DFT results

According to r2SCAN meta-GGA, 15R-ZnS [R3m] has an energy separation between the two highest valence bands of 0.00 eV.

At the r²SCAN+U level, FeCa$_2$O$_3$Cl [P4/nmm, tetragonal] shows a maximum spin moment within an atomic sphere of 3.77 Bohr magnetons. When FeCa2O3Cl (P4/nmm) is measured, the ordered moment is 3.89 μB (for Fe, 4 K, neutron powder diffraction).

At the r2SCAN meta-GGA level, AlAgMgSc [F$\bar{4}$3m, cubic] shows a modulus of elasticity in shear of 36.8 GPa, a Young's modulus (Y) of 94.9 GPa, a Poisson's ratio (μ) of 0.29, a crystal density of 4.48 g/cm3, a B of 75.6 GPa and an elastic anisotropy (universal index) of 3.1.

According to r²SCAN+rVV10, C$_7$H$_7$N$_{13}$O$_7$ [P$\bar{1}$, triclinic] has an electron effective mass m* of 19.00 m_e.

At the r2SCAN meta-GGA level, Ag$_5$YLa$_6$ [Cmmm, orthorhombic] shows a La–Ag nearest-neighbor distance of 3.18 Å and a La–Y nearest-neighbor distance of 3.44 Å.

According to r²SCAN+U, CsMo4O4(P3O10)(P2O7)2 [P-1] has a P–O nearest-neighbor distance of 1.49 Å, a Mo–O nearest-neighbor distance of 1.65 Å and a Cs–O nearest-neighbor distance of 3.07 Å.

According to r²SCAN+rVV10, SnCr$_4$Te$_8$ [R$\bar{3}$m, rhombohedral] has a d ln μ/d ln V of the magnetic moment μ of 0.41 and a B of 31.9 GPa.

At the r2SCAN meta-GGA level, CaNb6Sn6 [P6/mmm] shows an unscreened Drude plasma energy of 2.64 eV, a smallest eigenvalue of the unscreened plasma frequency tensor of 1.86 eV, a lowest plasmon frequency of 16.81 eV, an absorptance averaged over the solar spectrum in the opaque limit of 46 %, a T$_{vis}$ of a 10 nm film of 27 % and a spectral width of the indefinite-permittivity range of 0.00 eV.

According to r²SCAN+U, YbCoB5O10 [P2_1/c, #14] has a principal component of the electric field gradient at the cobalt site of 7.12 ×10²¹ V/m², an electric field gradient asymmetry η at the cobalt nucleus of 0.67, a magnitude of C$_Q$(Co) of 72.3 MHz and a highest ν$_{NQR}$(Co) of 14.8 MHz.

At the r²SCAN+rVV10 level, NiTaS$_3$ [P2$_1$/m, monoclinic] shows an optical absorption per unit volume of a small spherical particle in water between 400 and 700 nm of 15 μm²/μm³ and an optical absorption per unit volume of a small spherical particle in water between 700 and 1350 nm of 7.9 μm²/μm³.

At the r2SCAN meta-GGA level, BaPd5Si2 [Immm] shows a lightness in the CIE L*a*b* color space of 77, a colour parameter a* of 1, a CIE b* of 2 and a C* (CIELAB color) of 2.

According to r2SCAN meta-GGA, Sc2HfGa [P4/mmm] has a principal component of the electric field gradient at the scandium site of -0.89 ×10²¹ V/m², an electric field gradient asymmetry η at the scandium nucleus of 0.00, a magnitude of C$_Q$(Sc) of 4.76 MHz, a highest ν$_{NQR}$(Sc) of 1.02 MHz, a principal component of the electric field gradient at the hafnium site of 11.4 ×10²¹ V/m² and an electric field gradient asymmetry η at the hafnium nucleus of 0.00.